## LiZnP, (110) slab, approximately 14 Å thick, with Cu on the outermost Li sites
PBE+D3(BJ) results
EA: 4.3 eV

## CuBr2 (space group C2/m, monoclinic)
DFT (r2SCAN) results
density of states N(E) averaged over approximately E_F ± 0.2 eV: 0.674 states/eV per atom
mean magnitude of the group velocity on the Fermi surface: 3.473 10⁵ m/s

## NiSi (space group Pmmn, orthorhombic)
DFT (r2SCAN) results
remark: doubtful: the k-mesh, or the interpolation on it, may be too coarse
a: 2.950 Å
b-axis lattice constant: 3.282 Å
observed: a = 3.027 Å (powder XRD, on the paper's own axes)

## Sn2GeSSe5 (space group Cm, monoclinic), nanosheet, layer count 3
PBE+D3(BJ) results
remark: doubtful
ionization potential (IP): 5.9 eV

## Ca3LaSn2 (space group P-3m1, trigonal)
PET-MAD-S 1.6 (machine-learned potential) results
average volume per atom: 31 Å³ per atom

## Mo3B2 (space group P4/mbm, tetragonal)
DFT-PBE results
a: 6.027 Å
c lattice constant: 3.162 Å
crystallographic density D_x: 8.949 g cm⁻³
mean distance to the closest neighbouring atom: 2.201 Å
shortest interatomic contact: 1.922 Å
observed: a = 6.002, c = 3.146 Å (D5a, tetragonal), density 9.07 g/cm³ (tetragonal, theoretical density)

## CaMg14Nb (space group P-6m2, hexagonal), neutral native magnesium interstitial, 48-site supercell
DFT-PBEsol results
maximum displacement of a host atom from its unrelaxed position: 1.230 Å

## HfSnS4 (space group Imma, orthorhombic)
PET-MAD-S 1.6 (machine-learned potential) results
arithmetic mean of the Voigt and Reuss shear moduli: 27.60 GPa
Young's modulus (Voigt–Reuss–Hill average): 68.59 GPa

## In5GaAs6 (space group Amm2)
DFT (r2SCAN) results
density of states N(E) averaged over approximately E_F ± 0.4 eV: 0.283 states/eV per atom

## ice VIII (H2O) (space group I4_1/amd, tetragonal), nitrogen-on-oxygen substitution, doped with 25% nitrogen
DFT (r2SCAN) results
net spin magnetisation per cell: 1 μ_B
largest local spin magnetic moment μ_spin: 0.258 μ_B

## Cd4ZnTe5 (space group Imm2, orthorhombic), (100) surface plane, 9.2 Å slab
DFT-PBEsol results
remark: doubtful: it includes the strain energy of another functional's geometry
surface energy γ: 0.3 J m-2

## tetragonal WSi2 (space group I4/mmm, tetragonal), neutral hydrogen interstitial, 27-atom simulation cell, W-rich chemical potentials
SevenNet-0 (machine-learned potential) results
E_form: 1.2 eV

## MgHg2N2 (space group P-3m1, trigonal), neutral vacant mercury site, 35-atom supercell, elemental reference states
MACE-MPA-0 (machine-learned potential) results
E_form: 0.9 eV

## Sr2H3NO6 (space group P-62m)
PBE+D3 results
average volume per atom: 11 Å³ per atom
observed: volume 11.20 Å³/atom (293 K, diffraction)

## CdZnSe2 (space group Pmc21), neutral Cd interstitial, 32-atom cell
DFT-PBE results
maximum displacement of a host atom from its unrelaxed position: 0.181 Å

## NbAlN2 (space group P-3m1, trigonal), (11-20) surface plane, 4.3 Å slab
DFT (LDA) results
surface energy γ: 2.9 J m-2